VCoP (No. 62), no spin by r2SCAN meta-GGA => cell volume per atom 11.2 Å³ per atom
Cs<sub>2</sub>Cu<sub>2</sub>ZrTe<sub>4</sub> (No. 132), no spin by GGA-PBE => cell volume per atom 34.9 Å³ per atom
NaAcSe<sub>2</sub> (No. 186) by r2SCAN+rVV10 => cell volume per atom 30.6 Å³ per atom
MoTe<sub>2</sub> (No. 157) by r2SCAN+D4 => cell volume per atom 26.4 Å³ per atom; vs experiment: MoTe2 (P63/mmc): volume 24.96 Å³/atom (diffraction)